DFT results

Q: What does GGA-PBE give for CdCl$_{3}$Mg$_{2}$Sb (P4/mmm, No. 123)?
A: The G$_{VRH}$ is 23.10 GPa, the modulus of elasticity (Hill average) is 58.76 GPa, the C$_{11}$ is 76.97 GPa, the C$_{12}$ is 19.29 GPa, the C$_{13}$ is 25.70 GPa and the C$_{33}$ is 94.37 GPa.

Q: What does rVV10 give for 2H-Te$_{2}$W?
A: The G$_{VRH}$ is 28.91 GPa, the modulus of elasticity (Hill average) is 70.17 GPa, the C$_{11}$ is 121.4 GPa, the C$_{12}$ is 26.26 GPa and the C$_{13}$ is 14.21 GPa.
In the lab, Te2W (Pmn21) shows a Young's modulus of 149.1 GPa (monolayer).

Q: What does PET-OMat-S (machine-learned potential) give for ordered Hf$_{0.25}$Zr$_{0.25}$Ti$_{0.5}$Si$_{2}$ (Amm2, No. 38)?
A: The G$_{VRH}$ is 87.04 GPa, the modulus of elasticity (Hill average) is 212.1 GPa, the Poisson's ratio (Hill) is 0.218, the polycrystalline P-wave velocity is 6.773 km/s, the polycrystalline transverse sound velocity is 4.066 km/s and the Debye temperature from elastic constants is 536.9 K.

Task: estimate the rev-vdW-DF2 result for B3 OZn.
Answer: G$_{VRH}$ 38.91 GPa, modulus of elasticity (Hill average) 106.5 GPa, energy per atom referenced to the P42/mnm structure -26.75 meV atom⁻¹, Poisson's ratio (Hill) 0.369 and polycrystalline P-wave velocity 5.799 km/s
In experiments on OZn (P63mc), the Young's modulus is 125 GPa (polycrystal, 298 K), the Poisson's ratio is 0.345 (isotropic average of measured elastic constants) and the longitudinal speed of sound is 6.4 km/s (300 K). In experiments on OZn (zincite, P63mc), the shear modulus is 46.3 GPa (298 K, isotropic average, constant electric field).

Q: What does GGA-PBE give for Cu3Au-type Pt$_{3}$Ti?
A: The G$_{VRH}$ is 110.3 GPa, the modulus of elasticity (Hill average) is 286.4 GPa, the C$_{11}$ is 341.2 GPa, the C$_{12}$ is 183.9 GPa, the C$_{44}$ is 138.3 GPa and the directionally averaged bare plasma frequency is 2.405 eV.

Task: estimate the MACE-MPA-0 (machine-learned potential) result for Ag$_{2}$Ni (I4/mmm, No. 139).
Answer: G$_{VRH}$ 37.36 GPa, modulus of elasticity (Hill average) 99.86 GPa, C$_{11}$ 165.7 GPa, C$_{12}$ 56.94 GPa, C$_{13}$ 90.15 GPa and C$_{33}$ 113.8 GPa

Q: What does PET-OMAD-S (machine-learned potential) give for GeTe (P6$_{3}$/mmc, No. 194)?
A: The G$_{VRH}$ is 27.00 GPa, the modulus of elasticity (Hill average) is 68.42 GPa, the energy per atom referenced to the R3m structure is 67.28 meV atom⁻¹, the Poisson's ratio (Hill) is 0.267, the polycrystalline P-wave velocity is 3.655 km/s and the polycrystalline transverse sound velocity is 2.061 km/s.
In experiments on GeTe (R3m), the shear modulus is 23.4 GPa (ultrasonic pulse-echo time of flight), the Young's modulus is 50.9 GPa (resonant ultrasound spectroscopy at room temperature) and the Poisson's ratio is 0.27 (resonant ultrasound spectroscopy at room temperature). In experiments on GeTe (rhombohedral, R3m), the longitudinal speed of sound is 3.384 km/s (ceramic, 300 K, ultrasonic flaw detector) and the transverse speed of sound is 1.959 km/s (ceramic, 300 K, ultrasonic flaw detector).

Task: estimate the r²SCAN result for zinc-blende GaSb.
Answer: G$_{VRH}$ 31.85 GPa, modulus of elasticity (Hill average) 79.31 GPa, C$_{11}$ 83.11 GPa, C$_{12}$ 36.19 GPa and C$_{44}$ 39.10 GPa
Measurements on it find a shear modulus of 35.4 GPa (zincblende, isotropic polycrystal average), a Young's modulus of 76 GPa (sphalerite), a C11 of 89.7 GPa (single crystal, 298 K, adiabatic), a C12 of 40.3 GPa (at 298 K, from ultrasonic wave velocities) and a C44 of 43.22 GPa (cubic).